HSE06 hybrid DFT predicts that Sn2Bi2Te5 [P-3m1, trigonal] has a calculated least direct gap of 0.70 eV.

r2SCAN meta-GGA predicts that Ag2BaO2 [I4_1/amd, tetragonal] has a density of 6.90 g/cm³, an energy above competing phases of 17 meV/atom and a cohesive energy of 3.97 eV/atom.

r2SCAN meta-GGA predicts that Mg2Si5N8(310) surface [Cc, monoclinic] has a surface energy of 2.3 J/m².

r²SCAN+rVV10 predicts that thiospinel Ti2CuS4 [Fd-3m, cubic] has a net magnetic moment of 0.1 μB per atom.

r²SCAN+rVV10 predicts that the (102) surface of Cd2OTe [I-42d] has a surface energy of 0.5 J/m².

AFQMC on the volume (with the RPA's size correction) predicts that Zn3LiCsO4 [Cm, monoclinic] has a bulk modulus by AFQMC of 90.4 GPa, a volume by AFQMC of 13.22 Å³ per atom and a correction by AFQMC to the volume of 0.5 %.

diffusion Monte Carlo on cohesion (with LDA's fixed nodes, against r²SCAN) gives Ca4N2BrF [Pm, monoclinic] a correction by diffusion Monte Carlo to the cohesive energy of -0.18 eV per atom.

r²SCAN+U gives pyroxmangite (manganese metasilicate) [P-1, triclinic] a shear modulus of 47 GPa and a Young's modulus of 122 GPa.

r2SCAN meta-GGA gives TiZrAs [I4/mmm, tetragonal] a formation energy of -1.1 eV per atom.

GGA-PBEsol gives CsCl-type BeTi(221) surface a work function of 4.0 eV.

r2SCAN meta-GGA predicts that Pd2CaAs [Pnma, orthorhombic] has a formation energy of -0.9 eV per atom.

an optimally tuned hybrid (PBE-based) predicts that VAu2CuTe4 [P-42m, tetragonal] has a tuned share of exact exchange at short range of 7.9 % and a spread of the Wannier function that it's tuned on of 3.33 Å².

r²SCAN+U gives chromium uranate (CrUO4) [Pbcn, orthorhombic] a shear modulus of 73 GPa and a Young's modulus of 195 GPa.

r2SCAN meta-GGA gives Cd5TeSe4 [I-4m2, tetragonal] a bulk modulus of 49 GPa.

When CuAlSe2 (I-42d) is measured, the band gap is 2.67 eV (chalcopyrite, 298 K). HSE06 hybrid DFT predicts that chalcopyrite copper aluminum diselenide [I-42d, tetragonal] has a calculated band gap of 2.3 eV.

r2SCAN meta-GGA predicts that antifluorite Rb2Se [Fm-3m] has a formation energy of -1.3 eV per atom.

HSE06 hybrid DFT predicts that Mg4Te3S [Pmm2, orthorhombic] has a calculated band gap of 2.6 eV.

When Hg3Te2Cl2 (I213) is measured, the band gap is 2.63 eV (295 K, absorption edge). GW (G0W0 from r²SCAN) predicts that Hg3Te2Cl2 [I2_13, cubic] (start: r²SCAN) has a calculated band gap of 3.1 eV.

r2SCAN meta-GGA predicts that Ga4CoCa2Ge2 [I4/mmm, tetragonal] has a volume of 19 Å³ per atom.

r²SCAN+rVV10 predicts that ScRbTe2 [R-3m, rhombohedral] has a shear modulus of 21 GPa and a Young's modulus of 52 GPa.

r2SCAN meta-GGA predicts that Ga3Co6Mn6Ge [R-3m, rhombohedral] has a volume of 12 Å³ per atom.

r2SCAN meta-GGA gives Pd3BaO6 [Cmmm, orthorhombic] (no spin) a density of 7.21 g/cm³, a cohesive energy of 4.12 eV/atom and a states at Fermi level of 0.301 per eV per atom.

r²SCAN+U gives Mn5O8 [C2/m, monoclinic] a net magnetic moment of 0.0 μB per atom.

r²SCAN+rVV10 predicts that Al2MgTe2S2 [R-3m, rhombohedral] has a density of 3.62 g/cm³, an energy above competing phases of 11 meV/atom and a cohesive energy of 3.96 eV/atom.

HSE06 hybrid DFT gives In2ZnSiAs4 [I-42m, tetragonal] a calculated least direct gap of 1.10 eV.

PBEsol+DMFT at 600 K with a fixed double counting gives Fe3Al2Ge4 [Cmcm] a magnetic ions' share of the states at the poorer edge of the gap by DMFT, taken as 0 if there is no gap or a wide band sets it of 0.00 %.

r2SCAN meta-GGA gives orthorhombic ZnSiN2 [Pna21] a formation energy of -1.0 eV per atom.

the relaxation of a second structure type (r²SCAN+rVV10) predicts that chalcopyrite cadmium germanium phosphide has a calculated change of the functional's gap to the α-NaFeO2-type form of -1.31 eV and a change of volume to the α-NaFeO2-type form of -17.9 %.

r2SCAN meta-GGA gives PbZr2C MAX phase(10-12) surface a work function of 3.3 eV.

r²SCAN+U gives KFe4Si3O12 [P1] a volume of 13 Å³ per atom.

G0W0 from r²SCAN, before the exciton predicts that AgZnInTe3 [Cm] has a calculated band gap by G0W0, before the exciton of 1.03 eV.

r2SCAN meta-GGA predicts that La8Ge5Te [I-4, tetragonal] has a net magnetic moment of 0.0 μB per atom.